When MoNi2Ag [P4/mmm] is calculated with PET-OMat-S (machine-learned potential), the shear modulus (Hill average) is 62.77 GPa, the Young's modulus (Hill average) is 166.0 GPa, the elastic constant C11 is 290.5 GPa, the elastic constant C12 is 84.30 GPa, the elastic constant C13 is 120.1 GPa and the elastic constant C33 is 189.5 GPa.
When CeAu2Si2 [I4/mmm] is calculated with r²SCAN+SOC, the density of states within about 0.2 eV of the Fermi level is 0.955 states/eV per atom, the largest spin moment on one atom is 0.866 μB and the largest orbital moment on one atom, in size is 0.285 μB. Measurements on it find an ordered moment of 1.29 μB (for Ce, 5 K, ordered moment of the A-type antiferromagnet).
We ran PET-OMat-S (machine-learned potential) on HfCoNiSi3 [R3m] and found that its bulk modulus is 149 GPa.
When Al3P2As [C2/m] (ordered variant in C2/m) is calculated with DFT (PBEsol), the density of states within about 0.4 eV of the Fermi level is 0.326 states/eV per atom and the energy relative to the Immm order is -1.247 meV/atom.